Calculations on Pd3Cu22Ag2Au9 (C2/m) with r2SCAN yield a V/N of 13.7 Å³ per atom.

Calculations on Hf6O14Te (P-1) with r2SCAN yield a V/N of 12.1 Å³ per atom.

With r²SCAN+rVV10, we obtain for HgAu7TcSb7F48 (P1) a V/N of 14.7 Å³ per atom.

With r²SCAN+rVV10, we obtain for C5Mg3Mn2N10 (C2/m) a V/N of 10.9 Å³ per atom.

With r²SCAN+rVV10, we obtain for As24La29Se3Te4 (C2/m) a V/N of 30.7 Å³ per atom.

With r2SCAN, we obtain for AuBr29C15Hf30Sb (Cm) a V/N of 22.8 Å³ per atom.

Calculations on H3Lu6O12Y (P-6) with r2SCAN yield a V/N of 12.3 Å³ per atom.

Calculations on Hf4InPt4Sn3 (P-43m) with r2SCAN yield a V/N of 21.3 Å³ per atom.

With r2SCAN, we obtain for O6Rh3Y (C2/m) a V/N of 12.4 Å³ per atom.

With r²SCAN+rVV10, we obtain for AlBe2CuTe4 (I-42m) a V/N of 24.7 Å³ per atom.

Calculations on B7Ir3N7Pt3Rb2Te12Tl (P3) with r²SCAN+rVV10 yield a V/N of 22.9 Å³ per atom.

With r2SCAN, we obtain for AsCo7P3 (I4/mmm) a V/N of 12.2 Å³ per atom.

With r2SCAN, we obtain for B2Co2Fe3 (Cmmm) a V/N of 9.6 Å³ per atom.

Calculations on CaGaInO4 (P4_122) with r2SCAN yield a V/N of 12.6 Å³ per atom.

With HSE06, we obtain for Cs2LaNO11Th5 (Pm) a V/N of 17.4 Å³ per atom.

With r²SCAN0, we obtain for Ba31NO31Y (R3m) a V/N of 20.8 Å³ per atom.

Calculations on 2H-NbTe2 with r²SCAN+rVV10 yield a V/N of 27.4 Å³ per atom. When NbTe2 (C2/m) is measured, the volume is 26.20 Å³/atom (diffraction).

Calculations on Cs2I6O18Sn (R-3) with r2SCAN yield a V/N of 17.5 Å³ per atom.

Calculations on CrO48Ti23 (Cm) with r²SCAN+U yield a V/N of 11.9 Å³ per atom.

Calculations on BaO3Th (Pnma) with r²SCAN+rVV10 yield a V/N of 18.1 Å³ per atom. As measured, BaO3Th (Pm-3m) has a volume of 17.98 Å³/atom (diffraction).

Calculations on Ge2Te5Zn2 (P-3m1) with r²SCAN+rVV10 yield a V/N of 28.6 Å³ per atom.

With r2SCAN, we obtain for BeIn2O4 (Pnma) a V/N of 11.8 Å³ per atom.

With HSE06+D3, we obtain for MoS2Se2W (Cmc2_1) a V/N of 19.5 Å³ per atom.

With rev-vdW-DF2, we obtain for Bi2TeS2 (Pnma) a V/N of 28.3 Å³ per atom.

Calculations on N4Si2Ta (P-6m2) with r²SCAN+rVV10 yield a V/N of 11.2 Å³ per atom.

Calculations on LaInO3 (R-3) with HSE06 yield a V/N of 15.5 Å³ per atom. In the lab, LaInO3 (Pnma) shows a volume of 13.97 Å³/atom (295 K, diffraction).

With HSEsol, we obtain for Ag15Al7Ga8LaLiSe32 (P2) a V/N of 24.4 Å³ per atom.

Calculations on MnIrTe4 (P2/m) with r2SCAN yield a V/N of 25.6 Å³ per atom.

Calculations on Ni5SbTe2 (I4/mmm) with r²SCAN+rVV10 yield a V/N of 16.9 Å³ per atom.

With r2SCAN, we obtain for Ir5Sn7 (I4mm) a V/N of 19.9 Å³ per atom.

Calculations on beta-MoO4Zn with r²SCAN+rVV10 yield a V/N of 10.8 Å³ per atom. In the lab, MoO4Zn (P-1) shows a volume of 14.27 Å³/atom (diffraction).

With r2SCAN, we obtain for Mo2N (P6_3/mmc) a V/N of 12.0 Å³ per atom. Measurements on Mo2N (I41/amd) find a volume of 11.76 Å³/atom (diffraction).